First-principles data

crystal, space group, case, method, remark, result, expt.
Zn2(SeO3)F2, Pnma, -, DFT-r2SCAN, -, "rms displacement at 298 K (Zn, a) 0.084 Å; rms displacement at 298 K (Zn, b) 0.086 Å; rms displacement at 298 K (Zn, c) 0.086 Å; rms displacement at 298 K (Se, a) 0.080 Å; rms displacement at 298 K (Se, b) 0.071 Å; rms displacement at 298 K (Se, c) 0.080 Å", -
SrGaAs, No. 62, temp. 300 K, r2SCAN+rVV10, "metallic, and in good metals electrons carry most of the heat; the lattice part leaves out scattering by electrons, so may be too high", lattice thermal conductivity (a) 2.8 W/(m K); lattice thermal conductivity (b) 4.2 W/(m K); lattice thermal conductivity (c) 2.4 W/(m K), -
LiBiO2, No. 72, -, r2SCAN+rVV10, -, volume 14 Å³ per atom, volume = 14.51 Å³/atom (diffraction)
Ag2ScInO4, No. 164, temp. 300 K, DFT-r2SCAN, -, lattice thermal conductivity 21 W/(m K); isotopically pure lattice thermal conductivity 21 W/(m K); lattice thermal conductivity in 100 nm grains 11 W/(m K); lattice thermal diffusivity 8.8 mm²/s; isochoric heat capacity 2.37 MJ/(m³ K); heat capacity weighted anharmonic linewidth percent of frequency 3.0, -